First-principles data

La2Pt2SiGe [Imm2], 1 + 1 superlattice by r2SCAN meta-GGA -> D(E) averaged from about 0.4 eV below to about 0.4 eV above E_F 0.594 states/eV per atom
WVN2 [Pmma] by r2SCAN meta-GGA -> D(E) averaged from about 0.4 eV below to about 0.4 eV above E_F 0.467 states/eV per atom
PdRuFe4 [No. 65], 1/1 superlattice by revTPSS -> D(E) averaged from about 0.4 eV below to about 0.4 eV above E_F 0.915 states/eV per atom, spin polarisation near the Fermi level -15.46 %, highest spin moment of any atom 2.758 μB
Nb6InPt [No. 115], 2/2 superlattice by GGA-PBEsol -> D(E) averaged from about 0.4 eV below to about 0.4 eV above E_F 1.018 states/eV per atom
NiAs-type NiBi [P63/mmc] by LAK -> D(E) averaged from about 0.4 eV below to about 0.4 eV above E_F 0.618 states/eV per atom
Ta2MoWCN [No. 10], 2/2 superlattice by GGA-PBEsol -> D(E) averaged from about 0.4 eV below to about 0.4 eV above E_F 0.450 states/eV per atom
LaGdGe2Sn2 [No. 25], 2/2 superlattice by GGA-PBE (remark: doubtful) -> D(E) averaged from about 0.4 eV below to about 0.4 eV above E_F 0.880 states/eV per atom, spin polarisation near the Fermi level -46.54 %
ZrTi2VGe4 [Pmmm] by GGA-PBEsol -> D(E) averaged from about 0.4 eV below to about 0.4 eV above E_F 0.643 states/eV per atom
cubic Laves phase HfNi2 by GGA-PBEsol -> D(E) averaged from about 0.4 eV below to about 0.4 eV above E_F 0.773 states/eV per atom
HfIn [No. 62] by GGA-PBEsol -> D(E) averaged from about 0.4 eV below to about 0.4 eV above E_F 0.630 states/eV per atom
Fe2MnCoB4 [No. 6], 1/1 superlattice by RPBE -> D(E) averaged from about 0.4 eV below to about 0.4 eV above E_F 0.668 states/eV per atom, spin polarisation near the Fermi level -51.06 %, highest spin moment of any atom 1.539 μB
NbNi3 [Pmmn] by GGA-PBEsol -> D(E) averaged from about 0.4 eV below to about 0.4 eV above E_F 0.698 states/eV per atom
TaNbCN [No. 25], 2/2 superlattice by GGA-PBEsol -> D(E) averaged from about 0.4 eV below to about 0.4 eV above E_F 0.480 states/eV per atom
rock-salt CrN [Fm-3m] by r2SCAN meta-GGA (remark: not the ground state) -> D(E) averaged from about 0.4 eV below to about 0.4 eV above E_F 0.294 states/eV per atom, spin polarisation near the Fermi level 67.65 %, highest spin moment of any atom 2.870 μB; vs expt.: ordered moment = 2.4 μB (for Cr, in the orthorhombic phase below the Néel point, by neutron diffraction)
ordered TaGe0.25Si1.75 [No. 44] by MS2 -> D(E) averaged from about 0.4 eV below to about 0.4 eV above E_F 0.279 states/eV per atom
Al2Ga2N2PAs [No. 1], 2/2 superlattice by GGA-PBEsol -> D(E) averaged from about 0.4 eV below to about 0.4 eV above E_F 0.115 states/eV per atom
SbNbCS [No. 44] by AM05 -> D(E) averaged from about 0.4 eV below to about 0.4 eV above E_F 0.375 states/eV per atom
HfZrW2C2 [No. 156], 2/2 superlattice by GGA-PBE -> D(E) averaged from about 0.4 eV below to about 0.4 eV above E_F 0.493 states/eV per atom
BaGa4 [No. 139] by GGA-PBE -> D(E) averaged from about 0.4 eV below to about 0.4 eV above E_F 0.271 states/eV per atom
fcc elemental tin by GGA-PBEsol (remark: doubtful) -> D(E) averaged from about 0.4 eV below to about 0.4 eV above E_F 0.527 states/eV per atom
ZrSnS4 [No. 12] by LDA (VWN) -> D(E) averaged from about 0.4 eV below to about 0.4 eV above E_F 0.136 states/eV per atom
Sc2TaVAl2As2 [No. 6], 2/2 superlattice by SCAN -> D(E) averaged from about 0.4 eV below to about 0.4 eV above E_F 0.405 states/eV per atom
ordered Zr0.5Ti0.5 [No. 187], 1/1 superlattice by r2SCAN meta-GGA -> D(E) averaged from about 0.4 eV below to about 0.4 eV above E_F 1.084 states/eV per atom
Hf3Zr3AlSn [No. 146], 1/1 superlattice by r2SCAN meta-GGA -> D(E) averaged from about 0.4 eV below to about 0.4 eV above E_F 1.099 states/eV per atom